Simulation summary

| Formula | Space group | Theory | Atomic volume [Å3/atom] | experiment |
|---|---|---|---|---|
| thorium(IV) nitride (Th3N4) | R-3m, no. 166 | DFT-r2SCAN | 17.0 | volume = 16.96 Å³/atom (diffraction) |
| Lu3Hf2N4 | R-3m, no. 166 | DFT-r2SCAN | 13.9 | - |
| Zn2V3AsO12 | P1, no. 1 | DFT-r2SCAN | 11.3 | - |
| RbK2VO4 | P213, no. 198 | DFT-r2SCAN | 18.1 | - |